Ag3CuNi2Sn2 (space group P-4m2, No. 115) | PBE | E_f 0.04 eV per atom
TiTa (space group R-3m, No. 166) | PET-OMAD-S (machine-learned potential) | E_f 0.14 eV per atom
Rb5Cd2As3 (space group I4/mmm, No. 139) | MS2 (remark: doubtful: it includes the strain energy of another functional's geometry) | E_f -0.17 eV per atom
HfN (space group P6_3/mmc, No. 194) | MS2 | E_f -1.48 eV per atom [measured: HfN (Fm-3m): formation enthalpy = -373.6 kJ/mol (298.15 K)]
TiPtIr2Si4 (space group Pm) | PBE (remark: doubtful: it includes the strain energy of another functional's geometry) | E_f -0.60 eV per atom
In2GaAlSb4 (space group P-4m2) | r2SCAN | E_f -0.23 eV per atom
VNCl (space group Cmmm) | r²SCAN+D3(BJ)-ATM (remark: doubtful: it includes the strain energy of another functional's geometry) | E_f -0.87 eV per atom
Zr7NiSi8 (space group Pm, No. 6) | rSCAN (remark: doubtful: it includes the strain energy of another functional's geometry) | E_f -0.80 eV per atom
TiSn2PtSe8 (space group C2/m, No. 12) | r2SCAN | E_f -0.61 eV per atom
Mn3Fe3Sn2 (space group P4mm) | PBE (remark: doubtful: it includes the strain energy of another functional's geometry) | E_f 0.12 eV per atom
Ti2PdSi3 (space group C222, No. 21) | PET-OMat-S (machine-learned potential) | E_f -0.50 eV per atom
SrPbZr2O6 (space group I-42m, No. 121) | revTPSS (remark: doubtful: it includes the strain energy of another functional's geometry) | E_f -2.93 eV per atom
ordered In0.25Ga0.75S (space group P3m1, No. 156) | rVV10 | E_f -0.70 eV per atom
W2MoGe2Si4 (space group Cm, No. 8) | AM05 (remark: doubtful: it includes the strain energy of another functional's geometry) | E_f -0.38 eV per atom
Ag3In3BiSb (space group Pm, No. 6) | r2SCAN | E_f 0.05 eV per atom
TaWSe4, freestanding sheet | PBE | E_f -0.67 eV per atom
BiSc2GaN4 (space group C2/m) | PBE (remark: doubtful: it includes the strain energy of another functional's geometry) | E_f -0.58 eV per atom
WRu3 (space group Pmmm) | PBE (remark: doubtful: it includes the strain energy of another functional's geometry) | E_f 0.08 eV per atom
ordered Si0.5Ge0.25Sn0.25 (space group R3m, No. 160) | PBEsol | E_f 0.10 eV per atom
K2SbNbO6 (space group Pm, No. 6) | r²SCAN+rVV10 (remark: doubtful: it includes the strain energy of another functional's geometry) | E_f -2.30 eV per atom
Ag3CuPd2Sn2 (space group Pm) | PBEsol | E_f -0.20 eV per atom
AlBC (space group P-6m2, No. 187) | PBE | E_f 0.17 eV per atom
rutile-type ZrO2 | RPBE | E_f -3.41 eV per atom [measured: ZrO2 (P21/c): formation enthalpy = -1101 kJ/mol, or -3.802 eV per atom (at 298.15 K)]
ordered MgS0.8Se0.2 (space group Cm, No. 8) | PBEsol | E_f -1.37 eV per atom